First-principles data

| crystal | space group | system | functional | remark | result | experimental value |
|---|---|---|---|---|---|---|
| TiNbCo6 | #123 | -2% strain applied along the [001] axis | GGA-PBEsol | - | V/N 11.1 Å3/atom | - |
| WMoS3Se | - | atomically thin sheet, uniaxial ΔL/L0 = +0.8% along the in-plane direction orthogonal to a shortest lattice vector | r²SCAN | doubtful | ionization energy 6.03 eV | - |
| ZnSiN2 | #187 | - | optB88-vdW | doubtful: it includes the strain energy of another functional's geometry | formation energy per atom 0.29 eV/atom | - |
| Sn2CdZnO4 | #6 | - | GGA-PBE | - | average nearest-neighbor distance at the 4-coordinate Sn site 2.287 Å | - |
| rhombohedral perovskite LaGaO3 | - | -0.75% strain applied along the [0001] axis | GGA-PBE | - | avg. transverse strain εT 0.171 % | - |
| ordered Cd0.25Zn0.75O | #6 | +1% strain applied along the [010] axis | HSE06@PBE | - | computed smallest direct gap 1.967 eV | Cd0.25Zn0.75O (alloy, P63mc): band gap = 2.46 eV (film, near-band-edge luminescence) |
| KLiSnN2 | #115 | -1% isotropic strain within the (100) plane | GGA-PBEsol | doubtful | directional harmonic mean hole mass ⟨1/mh*⟩⁻¹ 1.854 m_e | - |
| hexagonal LiI | - | - | PET-OMAD-S (machine-learned potential) | - | V/N 31.8 Å3/atom | LiI (Fm-3m): volume = 27.00 Å³/atom (diffraction) |
| ordered W0.25Mo0.75N | #164 | - | optB88-vdW | doubtful: it includes the strain energy of another functional's geometry | formation energy per atom -0.56 eV/atom | - |
| LaTiSi | I41md | - | GGA-PBE | - | D(E) averaged from about 0.2 eV below to about 0.2 eV above EF 1.503 states/eV per atom | - |
| ordered Si0.5Ge0.5 | #156 | - | GW (G0W0 from PBE) | - | computed smallest direct gap 1.339 eV | - |
| cuprite (Cu2O) | - | shear strain of +2.25% between the [001] and [110] directions | r2SCAN+rVV10 | - | computed energy band gap 0.79 eV | unstrained Cu2O (Pn-3m): band gap = 2.17 eV (0 K, direct) |